Task: estimate the RPBE result for Cd4Mn2Se3Te3 [Pm] (remark: doubtful: the gap is so narrow that the bands may be inverted).
Answer: electron band mass 0.05 m_0

Task: estimate the r²SCAN result for N2VW [R-3m] (at the lattice parameters of ZrWN2).
Answer: total magnetic moment per atom 0.43 μB/atom

Q: What does vdW-DF give for FeAs2 [Pnnm] (remark: doubtful: the gap is so narrow that the bands may be inverted)?
A: The electron band mass is 1.86 m_0.

Q: What does PBEsol give for HfN2OSi [Cm]?
A: The average of the 4 shortest interatomic distances from the Hf site is 2.053 Å.

Task: estimate the PET-MAD-S 1.6 (machine-learned potential) result for CdSe3Te4Zn6 [R3m] (+1% biaxial strain parallel to (0001)).
Answer: V/N 27.2 Å³/atom

Q: What does HSE06 give for BaSnF4 (barium tetrafluorostannate) [P4/nmm] (biaxially strained by -2.4% in the (001) plane, cell otherwise fixed)?
A: The calculated minimum direct band gap is 4.508 eV.

Q: What does rev-vdW-DF2 give for BiGaInN [P3m1]?
A: The unit cell dimension a is 3.458 Å, the cell length c is 8.974 Å, the theoretical density is 7.281 g/cm^3, the average distance from each atom to its closest neighbor is 2.248 Å, the minimum first-shell distance around Ga is 1.928 Å and the distance from gallium to the furthest atom in its first coordination sphere is 1.928 Å.

Q: What does r²SCAN give for GeSn2Ta3 [P3m1]?
A: The formation enthalpy is 0.44 eV/atom.

Task: estimate the PBE result for B2 CuPd [Pm-3m].
Answer: Fermi-surface average of v_F 3.622 10⁵ m/s

Q: What does GLLB-SC give for Ba4InNbO8 [C2/m]?
A: The calculated minimum direct band gap is 4.819 eV.

Q: What does HSE06@PBE give for ordered GaP0.75As0.25 [Cm]?
A: The calculated electronic band gap is 2.16 eV.
When GaP0.75As0.25 (alloy, F-43m) is measured, the band gap is 2.12 eV (300 K, indirect, single-crystal epitaxial film, optical measurement).

Q: What does PBEsol give for In3AlO6 [Cm] (on the lattice of Ga3AlO6)?
A: The calculated minimum direct band gap is 1.129 eV.

Task: estimate the PET-OMAD-S (machine-learned potential) result for ordered Hf0.5Ti0.5Se2 [P-4m2].
Answer: formation enthalpy -0.88 eV/atom

Task: estimate the PET-OMAD-S+D3(BJ) (machine-learned potential) result for In3GaTe4 [P3m1].
Answer: Voigt–Reuss–Hill shear modulus 15.26 GPa, Young's modulus E in the Hill approximation 39.30 GPa, elastic stiffness coefficient c11 56.11 GPa, elastic stiffness coefficient c12 23.46 GPa, elastic stiffness coefficient c13 17.63 GPa and elastic stiffness coefficient c33 49.73 GPa

Task: estimate the MACE-MPA-0 (machine-learned potential) result for AuAgPb3 [C2] (remark: without LO-TO splitting).
Answer: maximum zone-center phonon frequency (no LO-TO splitting) 107 cm⁻¹

Task: estimate the PET-OMat-S (machine-learned potential) result for Sn (tin) [Pm-3m] (external pressure of 2 GPa).
Answer: V/N 28.0 Å³/atom
Experiment gives Sn (I41/amd) at ambient pressure a volume of 27.05 Å³/atom (diffraction).

Task: estimate the PBE result for AgF4Sc [R-3m] (at the lattice parameters of NaScF4).
Answer: electron band mass 0.61 m_0

Task: estimate the RPBE result for HfPtSi4 [Amm2] (at the lattice parameters of TiPtSi4).
Answer: average DOS within approximately ±0.2 eV of the Fermi level 0.438 states/eV per atom

Task: estimate the PBE result for TaAs [P63/mmc].
Answer: compression modulus 172 GPa

Q: What does PBEsol give for BaHfO6SrTi [Pmmm]?
A: The lowest ω_opt(Γ) (< 0 if imaginary) is -263.5 cm⁻¹.

Q: What does PBEsol give for AuIn3Ni2 [Cccm] (external pressure of 5 GPa)?
A: The distance from gold to the furthest atom in its first coordination sphere is 2.704 Å and the relative volume variation is -3.907 %.

Q: What does WC give for a free-standing 2D crystal of ordered Sn0.5Ge0.5O (uniaxial strain of +2.4% parallel to the shortest primitive vector)?
A: The conduction band minimum below the vacuum level is 2.53 eV.

Task: estimate the PBE result for S2Se5Zn7 [R3m] (uniaxial strain ε = +1.5% along [0001]).
Answer: unit cell dimension a 3.984 Å, cell length c 69.60 Å, theoretical density 4.772 g/cm^3, average distance from each atom to its closest neighbor 2.438 Å, minimum first-shell distance around Zn 2.375 Å and distance from zinc to the furthest atom in its first coordination sphere 2.505 Å

Task: estimate the MACE-MPA-0 (machine-learned potential) result for Co8Cu2TaTi [R3m] (uniaxial strain ε = -3% along [0001]).
Answer: E_strain 8.536 meV per atom and σ (uniaxial, tension positive) -7.574 GPa

Task: estimate the LDA result for ordered Sn0.5Ge0.25Si0.25 [P-4m2] (external pressure of 1.5 GPa).
Answer: lowest ω_opt(Γ) (< 0 if imaginary) 59.18 cm⁻¹

Q: What does PBE give for O6PbSrTi2 [P4/mmm] (-2.4% biaxial strain parallel to (001))?
A: The E_strain is 15.67 meV per atom and the ⟨σ_∥⟩ (tension positive) is -8.887 GPa.

Q: What does PBE give for W (tungsten)?
A: The elastic stiffness coefficient c44 is 142.4 GPa, the Poisson's ratio (Hill) is 0.290, the longitudinal sound velocity v_l (polycrystalline) is 5.147 km/s, the S-wave velocity of the polycrystalline material is 2.801 km/s and the Debye temperature Θ_D from the average sound velocity is 368.1 K.
Measurements on it find a C44 of 153 GPa (single crystal), a Poisson's ratio of 0.28 (bcc), a longitudinal speed of sound of 5221 m/s (293 K, annealed), a transverse speed of sound of 2.9092 km/s and a Debye temperature of 388 K (bcc, 0 K, calorimetric).

Task: estimate the PBEsol result for fluorite-type purple plague (at the lattice parameters of AuGa2).
Answer: average distance from each atom to its closest neighbor 2.635 Å and average of the 4 shortest interatomic distances from the Al site 2.635 Å

Q: What does LDA give for CSi3 [P-4m2] (external pressure of 3 GPa)?
A: The V/N is 14.2 Å³/atom.

Q: What does PBE give for Ba2CaMoO6 [Fm-3m] (-3% biaxial strain parallel to (001))?
A: The calculated electronic band gap is 2.07 eV.

Q: What does PET-OMat-S (machine-learned potential) give for NZr2 [P4_2/mnm] (-4.5% biaxial strain parallel to (001))?
A: The V/N is 15.2 Å³/atom.

Task: estimate the HSE06@PBE result for Bi2CaMg2 [P-3m1].
Answer: calculated minimum direct band gap 1.164 eV